r²SCAN run on LiMn3C (space group Pm-3m) finished: mass per unit volume = 4.69 g cm⁻³, E_coh = 3.79 eV atom⁻¹, electronic DOS g(EF) = 0.482 per eV per atom
r²SCAN run on Tm3Pd4Ge4 (space group Immm) finished: average volume per atom = 18.1 Å^3/atom [measured: volume = 18.25 Å³/atom (diffraction)]
r²SCAN+rVV10 run on Au6MgSb (space group P4/mmm) finished: net spin moment = 0.00 Bohr magnetons per atom
r²SCAN+U run on magnesium chromate (MgCrO4) (space group I-4) finished: net spin moment = 0.00 Bohr magnetons per atom